First-principles data

According to DFT-PBEsol, YPdGeSi (Cmcm) (+1.5% biaxial strain in the (010) plane) has a cell volume per atom of 18.5 A^3/atom.
At the PET-OMAD-S (machine-learned potential) level, PbGe3 (lead germanide) (R3m) (remark: without LO-TO splitting) shows a highest-frequency Γ mode without LO–TO splitting of 254 cm⁻¹.
At the DFT-PBEsol level, Ca3SiO (Imma) (remark: doubtful: the gap is so narrow that the bands may be crossed or inverted) shows a computed minimum direct energy gap of 0.043 eV. Experimentally, it has a band gap of 0.87 eV (powder, diffuse reflectance).
At the DFT-PBEsol level, TaPt6Pb (Amm2) shows a cell volume per atom of 16.2 A^3/atom.
According to hybrid DFT (HSE06), PbBiAsO5 (P-1) has a computed minimum direct energy gap of 4.494 eV, a hole conductivity effective mass (directional harmonic mean) of 1.217 mₑ, a Voigt–Reuss–Hill shear modulus of 21.95 GPa, a polycrystalline Young's modulus (Hill) of 53.04 GPa, a polycrystalline Poisson's ratio ν (Hill average) of 0.208 and a polycrystalline longitudinal sound velocity of 2.908 km s⁻¹.
At the PET-MAD-S 1.6+D3(BJ) (machine-learned potential) level, Y4P3Bi (Pm-3m) (at 2 GPa) shows a cell volume per atom of 24.2 A^3/atom.
According to revPBE0, Ba2GaO3Br (P4/nmm) (at 3 GPa) has a computed band gap E_g of 4.29 eV.
According to rSCAN, the Sr-Pt-Ga compound SrPtGa6 (P4/mmm) has a ΔE_f of -0.55 eV/atom.